Simulation summary

r2SCAN meta-GGA predicts that Ni₂ScSi₂ (space group I4/mmm, No. 139) has an energy of formation of -0.81 eV/atom. HSE06 hybrid DFT gives GaZn₂AgSe₄ (space group I-4, No. 82) a calculated least direct gap of 1.58 eV and a calculated band gap with spin-orbit coupling of 1.47 eV. r2SCAN meta-GGA predicts that MgAgF₃ (space group R-3c, No. 167) has a volume of 11.9 Å³/atom. vdW-DF-cx gives As2Se3 (space group R-3m) a volume of 22.5 Å³/atom. In the lab, As2Se3 (P21/c) shows a volume of 25.93 Å³/atom (diffraction). PBEsol, at 300 K with vibrations gives A15 V₃Ge a volume at 300 K with vibrations by PBEsol of 13.12 Å³ per atom. Measurements on it find a volume of 13.65 Å³/atom (diffraction). r2SCAN meta-GGA predicts that Zr2Mn4P3 (space group P-62m) has an energy of formation of -0.91 eV/atom. r2SCAN meta-GGA predicts that the (001) LiKS surface (space group P4/nmm, No. 129) has an ionization energy of 2.81 eV. diffusion Monte Carlo on cohesion (with LDA's fixed nodes, against r2SCAN+rVV10) predicts that SbAsSe3 (space group P21/c) has a correction by diffusion Monte Carlo to the cohesive energy of -0.12 eV per atom. r2SCAN meta-GGA predicts that AlThSi₂ (space group P-3m1, No. 164) has a volume of 20.9 Å³/atom. r2SCAN meta-GGA gives Ga₂Sc₆O (space group Fm-3m, No. 225) a volume of 18.6 Å³/atom. the RPA on the volume (on r2SCAN's orbitals) gives ordered LiMg₀.₅Zn₀.₅N (space group R3m, No. 160) a volume by the RPA of 9.93 Å³ per atom. HSE06 hybrid DFT predicts that In2SiTe (space group I-42d) has a calculated band gap of 1.02 eV.